Calculated properties

C4 Ge1 Si3 Sn2 [Cm, no. 8]
functional: r²SCAN
electronic DOS in a window of about ±0.4 eV centered on the Fermi energy: 0.095 states/eV per atom

Mo1 Se1 Te1 [P3̄m1, no. 164], nanosheet, 3 layers
functional: optB88-vdW
cleaving energy: 0.39 J/m^2

La1 O3 Y1 [P2/m, no. 10], neutral native Y interstitial, 30-atom cell
functional: r²SCAN
remark: doubtful: the moment doesn't fit the electron count, so bands are partly filled on this k-mesh
cell spin magnetic moment: 1.111 Bohr magnetons
largest local magnetic moment (spin contribution): 0.772 Bohr magnetons

Nb2Se3 [P21/m], (010) surface, 5.2 Å film
functional: r²SCAN
remark: doubtful: it includes the strain energy of another functional's geometry
surface energy: 0.71 J/m^2

ScSbS3, Pb substituting for Sc in a sheet, 14.3% Pb
functional: PBEsol
height difference Δz between the highest and lowest atoms: 6.230 Å
average distance from the impurity site to the 6 nearest atoms: 2.836 Å
relative change in area per atom: 1.545 %

Ba3 S4 Sr1 [Pm3̄m, no. 221], neutral native Sr interstitial, 32-atom cell
functional: HSE06
remark: doubtful: the step to a band edge, which was taken from another method's bands, may not hold here
calculated energy separation between the highest filled and lowest empty states: 0.000 eV

Ga3AsSb2 [P3m1], (11-20) surface, 8.6 Å film
functional: PET-OMAD-S (machine-learned potential)
surface energy: 0.51 J/m^2

HfSnSe2Te2 [Pm], sheet, 2 layers
functional: PBE+D3(BJ)
remark: doubtful
WF: 5.33 eV

OsFeSb3As [Pm]
functional: PBEsol
a-axis length: 5.740 Å
b-axis length: 3.119 Å
c-axis length: 6.432 Å
cell angle beta (conventional cell): 91.14 degrees

MgO [Fm-3m], neutral O vacancy, 54-atom cell
functional: PBE0@PBE
calculated maximum bandgap in the neighbourhood of the Fermi energy: 4.570 eV
calculated energy separation between the highest filled and lowest empty states: 4.570 eV
expt.: undoped MgO (Fm-3m): band gap = 7.8 eV

As1 Ca3 O8 P1 [R3m, no. 160]
functional: LDA
effective mass of electrons: 0.51 mₑ

zinc-blende SiC, (110) slab, 6.2 Å film, hydrogen-capped
functional: AM05
calculated VBM–CBM gap: 2.38 eV
expt.: bulk SiC (F-43m): band gap = 2.42 eV (2 K)